Calculated properties

- Ca3Pd4In4 [I-43m]: DFT (r2SCAN) density 6.27 g/cm^3, energy relative to competing phases 111 meV atom⁻¹, atomization energy per atom 3.56 eV atom⁻¹, density of states at the Fermi level 0.29 per eV per atom
- TiOF [P4/mmm]: r2SCAN+U E_form -3.33 eV atom⁻¹
- RbBa2Si2Cl [Cmmm], wavelength: 633, thickness: 10: DFT (PBEsol) total solar absorptance of a smooth, flat surface 63 %, luminous transmittance T_lum at a film thickness of 10 nm 48 %, hyperbolic window width ΔE 0.04 eV
- In3Ba [Pm-3m]: DFT (PBE) average volume per atom 31.8 Å³ per atom
- Tl2NiSe2 [Pbam]: r2SCAN+rVV10 localized surface plasmon resonance quality factor −ε1/ε2 at 633 nm 0.00, R at 633 nm 41 %
- Hf2CN4 [P-3m1]: DFT (r2SCAN) magnetic moment 0.00 μB/atom
- TlAg2Sr [Pmma]: DFT (r2SCAN) E_form -0.27 eV atom⁻¹
- RbSbClF5 [Cmcm]: DFT (PBEsol) density 3.32 g/cm^3
- RaHBr [P-6m2]: DFT (r2SCAN) average volume per atom 28.9 Å³ per atom
- GaVO4 [I41md]: DFT (r2SCAN) (remark: without LO-TO splitting) highest Γ-point phonon frequency 817 cm^-1
- ScPO4 [I4_1/a]: DFT (r2SCAN) calculated band gap 4.65 eV [experimental value: ScPO4 (I41/amd): optical gap = 7.5 eV (powder, exciton peak in VUV luminescence excitation spectrum)]
- cotunnite-type ZrO2 [Pnma]: PBE0 calculated minimum direct band gap 5.25 eV, density 6.82 g/cm^3 [experimental value: ZrO2 (monoclinic, P21/c): smallest direct gap = 5.3 eV (electron energy loss spectroscopy); ZrO2 (phase not stated): density = 5.76 g/cm³]
- La2RhBi4 [P-4m2]: DFT (r2SCAN) r2SCAN superconducting gap anisotropy on the Fermi surface 46 %, clean-limit coherence length (r2SCAN) 28 nm, defect-free London length λL with the r2SCAN functional 90 nm, λep⟨(ħω)²⟩ 96 meV², ω_log (r2SCAN) 5.6 meV
- RuCeN2 [P4/mmm]: DFT (r2SCAN) density 8.69 g/cm^3, atomization energy per atom 5.88 eV atom⁻¹, density of states at the Fermi level 0.945 per eV per atom
- Li4Mg2Pt3Ge3 [P3m1]: DFT (r2SCAN) E_form -0.65 eV atom⁻¹
- TiPN3 [Amm2]: DFT (r2SCAN) optical dielectric constant 6.73, minimum optical phonon frequency at q = 0 78 cm^-1, highest Γ-point phonon frequency including LO–TO splitting 1173 cm^-1